{"compound": "monoclinic Cu4Mn7O16", "space_group": "Pm", "method": "r²SCAN", "net magnetization [μ_B/atom]": 0.00}
{"compound": "tetragonal BaCuSi3", "space_group": "I4mm", "method": "r²SCAN", "heat of formation [eV/atom]": -0.25}
{"compound": "cubic LuF2", "space_group": "Fm-3m", "method": "r²SCAN", "volume per atom [Å³/atom]": 13.5}
{"compound": "orthorhombic Li3Mn2P2F", "space_group": "Imm2", "method": "r²SCAN", "calculated density [g/cc]": 2.97, "energy above the lowest-energy combination of other phases [meV per atom]": 55, "E_coh [eV/atom]": 3.66}
{"compound": "Sn2P2Se6", "space_group": "Pc", "method": "HSE06", "theoretical VBM–CBM gap [eV]": 2.00, "expt.": "band gap = 2.0 eV (77 K)"}
{"compound": "tetragonal LaAgBi2", "space_group": "P4/nmm", "method": "r²SCAN", "theoretical VBM–CBM gap [eV]": 0.00}
{"compound": "CsOH·3H2O", "space_group": "Cm", "method": "r2SCAN+rVV10", "net magnetization [μ_B/atom]": 0.00}
{"compound": "tetragonal Cu2BeTiS4", "space_group": "P-42m", "method": "r2SCAN+rVV10", "volume per atom [Å³/atom]": 17.0}
{"compound": "NaFeO2", "space_group": "Pna21", "method": "r2SCAN+U", "calculated density [g/cc]": 3.39, "expt.": "density = 3.36 g/cm³ (β, orthorhombic, calculated from X-ray cell)"}
{"compound": "orthorhombic BaSm2O4", "space_group": "Cmcm", "method": "r²SCAN", "calculated density [g/cc]": 7.04, "energy above the lowest-energy combination of other phases [meV per atom]": 43}
{"compound": "tetragonal YbBiO4", "space_group": "I41/a", "method": "HSE06", "largest site-resolved magnetic moment [μ_B]": 0.98, "μ0M [T]": 0.00, "min(E_non-FM) − EFM [meV per magnetic atom]": 0.0}
{"compound": "monoclinic CuNi(SeO3)2", "space_group": "P21/c", "method": "r2SCAN+U", "largest site-resolved magnetic moment [μ_B]": 1.68, "μ0M [T]": 0.10, "min(E_non-FM) − EFM [meV per magnetic atom]": -12.5}